r²SCAN run on Y₆As₂SbBi₃ in C2/m, monoclinic, uniaxial [100] strain of -1.5% finished: volume = 28.6 Å³/atom
PBEsol run on ordered In₀.₅Al₀.₅As in P3m1, trigonal finished: volume = 25.4 Å³/atom
MACE-MPA-0 (machine-learned potential) run on AuVF₆ in R3̄, rhombohedral, uniaxial [0001] strain of +2% finished: volume = 16.5 Å³/atom
rev-vdW-DF2 run on Pd2Te3 in R-3m finished: volume = 23.8 Å³/atom
r²SCAN run on Cd₂CoHgTe₄ in Pmm2, orthorhombic finished: volume = 32.9 Å³/atom
MACE-MPA-0 (machine-learned potential) run on LiNbRhTl in F4̄3m, cubic finished: volume = 16.3 Å³/atom
PBEsol run on RuSe₂ (ruthenium diselenide) in P4₂/mnm, tetragonal finished: volume = 19.8 Å³/atom; vs expt.: RuSe2 (Pa-3): volume 17.42 Å³/atom (diffraction)
r²SCAN run on La₂MnPt₃As₄ in P4̄m2, tetragonal, (110)-layered antiferromagnetic order finished: volume = 19.9 Å³/atom